{"formula": "Ni3Sn", "sg": "P63/mmc", "case": "(0001) face, slab thickness = 6.3 Å", "xc": "GGA-PBEsol", "remark": "doubtful", "mean density of states in a window of roughly ±0.2 eV centred on EF [states/eV per atom]": 1.046}
{"formula": "orthorhombic chromium monoboride", "case": "(001) face, slab thickness = 11.6 Å", "xc": "GGA-PBEsol", "mean density of states in a window of roughly ±0.2 eV centred on EF [states/eV per atom]": 0.727, "electron spin polarization in an energy window around EF [%]": 7.47}
{"formula": "Hf4PtCd", "sg": "C2/m", "case": "(100) surface, 17.3 Å film", "xc": "GGA-PBEsol", "mean density of states in a window of roughly ±0.2 eV centred on EF [states/eV per atom]": 0.995}
{"formula": "Hf6C5", "sg": "C2/m", "case": "(110) face, slab thickness = 4.7 Å", "xc": "GGA-PBEsol", "mean density of states in a window of roughly ±0.2 eV centred on EF [states/eV per atom]": 0.687}
{"formula": "D022 vanadium trialuminide", "case": "(100) face, slab thickness = 7.5 Å", "xc": "r²SCAN", "mean density of states in a window of roughly ±0.2 eV centred on EF [states/eV per atom]": 0.461, "electron spin polarization in an energy window around EF [%]": -28.06, "largest on-site spin moment [μB]": 1.584}
{"formula": "MnFe", "sg": "Pm-3m", "case": "(110) surface, 7.8 Å film", "xc": "LDA", "remark": "doubtful", "mean density of states in a window of roughly ±0.2 eV centred on EF [states/eV per atom]": 1.458, "electron spin polarization in an energy window around EF [%]": 24.55, "largest on-site spin moment [μB]": 2.582}
{"formula": "PtTe", "sg": "R-3m", "case": "2D sheet, 3 layers thick", "xc": "rev-vdW-DF2", "mean density of states in a window of roughly ±0.2 eV centred on EF [states/eV per atom]": 0.505}
{"formula": "ordered Hf0.5Ti0.5C", "sg": "P4/mmm", "case": "(110) face, slab thickness = 6.7 Å", "xc": "r²SCAN", "mean density of states in a window of roughly ±0.2 eV centred on EF [states/eV per atom]": 0.194}
{"formula": "ScRu", "case": "thin film exposing the (110) face, thickness ≈ 9 Å, Hf substituted for the outermost Sc", "xc": "GGA-PBE", "remark": "doubtful: the average over energy may be far from the value at the Fermi level itself, and can even change the other way", "mean density of states in a window of roughly ±0.2 eV centred on EF [states/eV per atom]": 0.939}
{"formula": "InSn", "sg": "C2/m", "xc": "GGA-PBEsol", "mean density of states in a window of roughly ±0.2 eV centred on EF [states/eV per atom]": 0.458, "average band velocity magnitude at EF [10⁵ m/s]": 13.19}
{"formula": "Zr3CN", "sg": "R-3", "xc": "GGA-PBEsol", "mean density of states in a window of roughly ±0.2 eV centred on EF [states/eV per atom]": 0.726, "VRH shear modulus G [GPa]": 98.25, "Young's modulus E in the Hill approximation [GPa]": 252.8, "elastic tensor component C11 [GPa]": 323.5, "elastic tensor component C12 [GPa]": 150.3, "elastic tensor component C13 [GPa]": 120.6}
{"formula": "V2CO2", "sg": "I-4m2", "case": "2D sheet, 3 layers thick", "xc": "PBE+D3(BJ)", "mean density of states in a window of roughly ±0.2 eV centred on EF [states/eV per atom]": 0.763, "electron spin polarization in an energy window around EF [%]": 46.88, "largest on-site spin moment [μB]": 0.435}
{"formula": "Pd3Ni", "sg": "C2/c", "case": "(001) face, slab thickness = 6.6 Å", "xc": "LDA", "mean density of states in a window of roughly ±0.2 eV centred on EF [states/eV per atom]": 1.914, "electron spin polarization in an energy window around EF [%]": -62.41, "largest on-site spin moment [μB]": 0.957}
{"formula": "rutile VO2", "sg": "P42/mnm", "case": "(100) surface, 6.8 Å film", "xc": "GGA-PBEsol", "mean density of states in a window of roughly ±0.2 eV centred on EF [states/eV per atom]": 0.464, "electron spin polarization in an energy window around EF [%]": 69.94, "largest on-site spin moment [μB]": 1.443}
{"formula": "TiAl4", "case": "thin film exposing the (100) face, roughly 11 Å in thickness, corresponding to a {210} face of the cubic parent", "xc": "AM05", "mean density of states in a window of roughly ±0.2 eV centred on EF [states/eV per atom]": 0.554}
{"formula": "titanium (Ti)", "sg": "P6/mmm", "case": "(11-20) face, slab thickness = 9.1 Å", "xc": "GGA-PBE", "mean density of states in a window of roughly ±0.2 eV centred on EF [states/eV per atom]": 1.597}
{"formula": "HfSeTe", "sg": "P3m1", "xc": "LDA (VWN)", "mean density of states in a window of roughly ±0.2 eV centred on EF [states/eV per atom]": 0.244, "average band velocity magnitude at EF [10⁵ m/s]": 4.244}
{"formula": "Sc2Ni2Sn", "sg": "P4/mbm", "case": "(100) face, slab thickness = 3.6 Å", "xc": "r²SCAN", "mean density of states in a window of roughly ±0.2 eV centred on EF [states/eV per atom]": 0.711}
{"formula": "ordered TiGa0.5Al0.5", "sg": "Pmmm", "case": "(110) face, slab thickness = 9.2 Å", "xc": "GGA-PBE", "mean density of states in a window of roughly ±0.2 eV centred on EF [states/eV per atom]": 1.103}
{"formula": "Ta5NbC3N3", "sg": "Amm2", "case": "(010) surface, 4.5 Å film", "xc": "GGA-PBEsol", "mean density of states in a window of roughly ±0.2 eV centred on EF [states/eV per atom]": 0.901}
{"formula": "CoFe", "case": "(110) film, about 10 Å thick, with Ag for the outermost Fe", "xc": "r²SCAN", "mean density of states in a window of roughly ±0.2 eV centred on EF [states/eV per atom]": 0.544, "electron spin polarization in an energy window around EF [%]": -42.48, "largest on-site spin moment [μB]": 3.032}
{"formula": "Ni3Al4", "sg": "C2/m", "case": "(001) face, slab thickness = 4.5 Å", "xc": "GGA-PBEsol", "mean density of states in a window of roughly ±0.2 eV centred on EF [states/eV per atom]": 0.607}
{"formula": "FeSi-type chromium monosilicide", "case": "(001) face, slab thickness = 4.5 Å", "xc": "GGA-PBEsol", "remark": "doubtful", "mean density of states in a window of roughly ±0.2 eV centred on EF [states/eV per atom]": 0.594}
{"formula": "C54 titanium digermanide", "sg": "Fddd", "case": "(010) face, slab thickness = 13.0 Å", "xc": "PBE+rVV10L", "mean density of states in a window of roughly ±0.2 eV centred on EF [states/eV per atom]": 0.486}
{"formula": "CaF2-type nickel disilicide", "case": "(110) face, slab thickness = 5.8 Å", "xc": "revPBE", "mean density of states in a window of roughly ±0.2 eV centred on EF [states/eV per atom]": 0.510}
{"formula": "ThPd2Si2", "case": "thin film exposing the (100) face, slab thickness of about 10 Å", "xc": "LDA", "mean density of states in a window of roughly ±0.2 eV centred on EF [states/eV per atom]": 0.698}
{"formula": "MoIr3", "sg": "Pm-3m", "case": "(111) surface, 11.1 Å film", "xc": "LDA (VWN)", "mean density of states in a window of roughly ±0.2 eV centred on EF [states/eV per atom]": 0.689}
{"formula": "InZrCN", "sg": "P4/mmm", "case": "(110) face, slab thickness = 4.6 Å", "xc": "GGA-PBE", "remark": "doubtful", "mean density of states in a window of roughly ±0.2 eV centred on EF [states/eV per atom]": 0.086}
{"formula": "HfTaC2", "sg": "P4/mmm", "xc": "GGA-PBEsol", "mean density of states in a window of roughly ±0.2 eV centred on EF [states/eV per atom]": 0.268, "average band velocity magnitude at EF [10⁵ m/s]": 7.915, "VRH shear modulus G [GPa]": 222.7, "Young's modulus E in the Hill approximation [GPa]": 535.9, "elastic tensor component C11 [GPa]": 578.6, "elastic tensor component C12 [GPa]": 200.9, "measured": "HfTaC2 (alloy, Fm-3m): Young's modulus 549 GPa (95.7% dense)"}
{"formula": "CoCuAl2", "sg": "Pmn21", "xc": "GGA-PBEsol", "mean density of states in a window of roughly ±0.2 eV centred on EF [states/eV per atom]": 0.470}
{"formula": "η2-AlCu", "case": "(100) face, slab thickness = 15.9 Å", "xc": "GGA-PBEsol", "mean density of states in a window of roughly ±0.2 eV centred on EF [states/eV per atom]": 0.293}
{"formula": "rock-salt SiC", "sg": "Fm-3m", "case": "(001) surface, 4.1 Å film", "xc": "PW91", "mean density of states in a window of roughly ±0.2 eV centred on EF [states/eV per atom]": 0.527}